O5 V4 in I4/m; r2SCAN+U; total magnetic moment per atom 0.0 μB/atom
Cs1 Li2 Sb1 in Pmmn, temperature: 300, carriers: electrons, doping: 19; AMSET in r2SCAN with spin-orbit coupling; AMSET-calculated electron mobility μe at room temperature 43 cm²/Vs; AMSET-predicted Seebeck coefficient α at room temperature for 10¹⁹ cm⁻³ electron doping -163 uV/K; maximum n-type power factor at room temperature (AMSET) 4.7 μW/(cm K²)
GdScO3 in Pnma; r2SCAN; K0 177 GPa
Magnéli phase tetravanadium heptoxide, double counting: fixed, bands: r2scan, kelvin: 600; r2SCAN+DMFT at 600 K with a fixed double counting, paramagnetic; Eg (DMFT, paramagnetic) 0.0 eV; maximum single-axis long-lived local moment of the paramagnetic phase from DMFT 1.79 μB; largest instantaneous local magnetic moment along one axis from DMFT 2.09 μB; vs lab value: V4O7 (P-1): band gap = 0.15 eV
Ca1 Cr2 La1 O6 in Pmn21; HSE06; theoretical VBM–CBM gap 1.3 eV
Hf1 Se6 Zr3 in C2/m, (131) facet; r2SCAN; surface formation energy 0.6 J m⁻²
Ge1 Ir2 Y2 in C2/c, (11-1) facet; r2SCAN; surface formation energy 1.3 J m⁻²
tetragonal TiRh; r2SCAN; volumetric mass density 8.50 g/cm3; cohesive energy 5.85 eV atom⁻¹; density of states at the Fermi level 1.119 per eV per atom; vs lab value: TiRh (phase not stated): density = 8.31 g/cm³
L21 Co2FeSi; the RPA on formation and cohesion (on r2SCAN's orbitals) (remark: from ferromagnetic hcp Co); formation energy E_f at the RPA level -0.286 eV atom⁻¹; vs lab value: formation enthalpy = -154 kJ/mol (powder, 298 K, high-temperature direct synthesis calorimetry)
Pb2 Se1 Te1 in R-3m; r2SCAN+rVV10; volumetric mass density 8.20 g/cm3; formation energy with respect to competing phases 8 meV per atom; cohesive energy 3.42 eV atom⁻¹
La1 O6 Ru1 Sr1 Zn1 in Pc; r2SCAN; volumetric mass density 6.56 g/cm3; formation energy with respect to competing phases -12 meV per atom; cohesive energy 5.43 eV atom⁻¹
Cs2 F6 Mo1 in P-3m1; the RPA on the spins' coupling (on r2SCAN+U's orbitals) (remark: too small to rank the orders); RPA energy difference ΔE = E(AFM) − E(FM) 0.0 meV per magnetic atom
Co2 O4 Sr1 in P21/m; r2SCAN+U; average volume per atom 11 A^3/atom
ZnC5PO3NH6Cl2 in P21/c; r2SCAN+D4; modulus of rigidity (G) 7 GPa; Young's modulus 19 GPa
double perovskite Ba2ScSbO6; G0W0 with spin-orbit coupling; theoretical VBM–CBM gap 6.1 eV; vs lab value: band gap = 4.2 eV (powder, diffuse reflectance)
B2 H4 Li2 O8 in P21/c, (111) facet; r2SCAN+rVV10; surface formation energy 0.5 J m⁻²
Mn1 O8 P2 W1 in P21/m; r2SCAN+U; average volume per atom 12 A^3/atom
Cs2Cu3NiF10 in P-1; r2SCAN+U; largest site-resolved magnetic moment 1.73 μB; μ_0M_s 0.05 T; energy of the lowest non-ferromagnetic order relative to the ferromagnetic state -19 meV per magnetic atom
Cd1 Li2 O2 in P-3m1; r2SCAN; K0 111 GPa
Ca1 O4 Sr1 in C2; the RPA on formation and cohesion (on r2SCAN's orbitals); RPA cohesive energy 4.32 eV atom⁻¹; formation energy E_f at the RPA level -2.17 eV atom⁻¹
Cu1 Pd1 Ti4 in Cmmm; r2SCAN; modulus of rigidity (G) 53 GPa; Young's modulus 141 GPa
Ti6Pd7Al16 in Fm-3m, (331) surface; r2SCAN; surface formation energy 1.7 J m⁻²
Hf2 N1 Ti1 in Immm, double counting: fixed, bands: r2scan, kelvin: 600; r2SCAN+DMFT at 600 K with a fixed double counting; magnetic-ion share of the DMFT DOS at the gap edge where that share is smaller (0 if gapless or if a wide band sets the gap) 0.00 %
zircon-type tantalum borate; r2SCAN; enthalpy of formation -2.9 eV atom⁻¹
Fe2 Pt1 in I4/mmm; r2SCAN; largest site-resolved magnetic moment 3.06 μB; μ_0M_s 1.89 T; Fermi-level spin polarization magnitude 73 %; energy of the lowest non-ferromagnetic order relative to the ferromagnetic state 14 meV per magnetic atom
Al1 Au2 Pr1 in Pnma; r2SCAN (remark: 4f moments left out); total magnetic moment per atom 0.0 μB/atom
RbCaH3 in Pm-3m; diffusion Monte Carlo on cohesion (with LDA's fixed nodes, against r2SCAN); DMC correction to the cohesive energy 0.01 eV atom⁻¹
Ca2Ni6P5 in I4/mmm; r2SCAN; enthalpy of formation -0.8 eV atom⁻¹
Fe2(C2O4)(HPO4)2·2H2O in P-1; r2SCAN+U+rVV10; enthalpy of formation -1.6 eV atom⁻¹
Fe1 Mn3 in Pmmm; r2SCAN; K0 83 GPa
Pb3 Zr5 in P63/mcm, (10-10) facet; r2SCAN; surface formation energy 1.4 J m⁻²
B4 Fe2 Mn1 in Immm; r2SCAN+rVV10; K0 238 GPa